## PtSbP (P2₁3)
HSE06 hybrid DFT results
computed E_gap: 0.72 eV

## CsH3P2O6 (P-1)
HSE06 hybrid DFT results
computed E_gap: 7.28 eV

## VOF₃ (P2₁/c)
HSE06 hybrid DFT results
computed E_gap: 5.40 eV

## Pu₃CrTl₂O₁₂ (C2/m)
HSE06 hybrid DFT results
computed E_gap: 1.90 eV

## C8H18N2O4 (P-1)
HSE06 hybrid DFT results
computed E_gap: 6.78 eV

## HoDyCF₂ (P3m1)
HSE06 hybrid DFT results
remark: 4f levels left out
computed E_gap: 1.90 eV

## Zr₂FeS₄ (Cm)
HSE06 hybrid DFT results
computed E_gap: 0.70 eV

## Pu₂LaI₆ (C2/m)
HSE06 hybrid DFT results
computed E_gap: 0.00 eV

## Al₇GaN₈ (Cm)
GW (G0W0@r²SCAN) results
computed E_gap: 5.91 eV

## Ag₂Sr₃O₄Br₂ (I4/mmm)
HSE06 hybrid DFT results
computed E_gap: 0.00 eV

## ZnCdAg₂F₈ (P1̄)
HSE06 hybrid DFT results
computed E_gap: 2.76 eV

## FeCuPb₂Sr₂O₆ (Pnc2)
HSE06 hybrid DFT results
computed E_gap: 2.33 eV

## ThTe₂O₆ (P2₁/c)
HSE06 hybrid DFT results
computed E_gap: 5.03 eV

## Sr4TlSn3 (Pmm2)
r2SCAN meta-GGA results
computed E_gap: 0.00 eV

## RuPtAg (P4/nmm)
r2SCAN meta-GGA results
computed E_gap: 0.00 eV

## Sr2V2O4(SeO3)3 (P21/c)
HSE06 hybrid DFT results
computed E_gap: 3.99 eV
experiment: band gap 2.96 eV (powder, UV-vis diffuse reflectance)

## IrCa₂Li₃O₆ (C2/m)
r2SCAN meta-GGA results
computed E_gap: 0.47 eV

## SrSbO₂Br (Cmcm)
HSE06 hybrid DFT results
computed E_gap: 3.95 eV

## TiCl3 (C2/c)
HSE06 hybrid DFT results
computed E_gap: 2.56 eV

## Cs3PrHo2S6 (C2/m)
HSE06 hybrid DFT results
remark: 4f levels left out
computed E_gap: 2.99 eV

## Zn₃Pt₁₂Fe (P4/mmm)
r2SCAN meta-GGA results
computed E_gap: 0.00 eV

## KZn(CO3)F (P-6c2)
HSE06 hybrid DFT results
computed E_gap: 6.30 eV

## ScLi₂Cs₃Br₈ (P3̄m1)
HSE06 hybrid DFT results
computed E_gap: 3.52 eV

## CdSr₄F₁₀ (I4/m)
HSE06 hybrid DFT results
computed E_gap: 7.53 eV

## Ga₂Cd₅Se₈ (I4̄m2)
r²SCAN+rVV10 results
computed E_gap: 1.28 eV

## ScMgCsBr₆ (P312)
HSE06 hybrid DFT results
computed E_gap: 4.73 eV

## YSbO₄ (P1̄)
HSE06 hybrid DFT results
computed E_gap: 4.35 eV

## LiTaO3 (Pnma)
HSE06 hybrid DFT results
computed E_gap: 4.27 eV
experiment: LiTaO3 (R3c): band gap 4.5 eV (UV absorption edge)

## ReErBaN₄ (P2₁/m)
HSE06 hybrid DFT results
remark: 4f levels left out
computed E_gap: 3.17 eV

## Bi₃In₄Mg (P1̄)
r²SCAN+rVV10 results
computed E_gap: 0.00 eV

## TbGdRb₂S₄ (P3̄m1)
HSE06 hybrid DFT results
remark: 4f levels left out
computed E_gap: 3.25 eV

## MnCo6In5 (Cmmm)
r2SCAN meta-GGA results
computed E_gap: 0.00 eV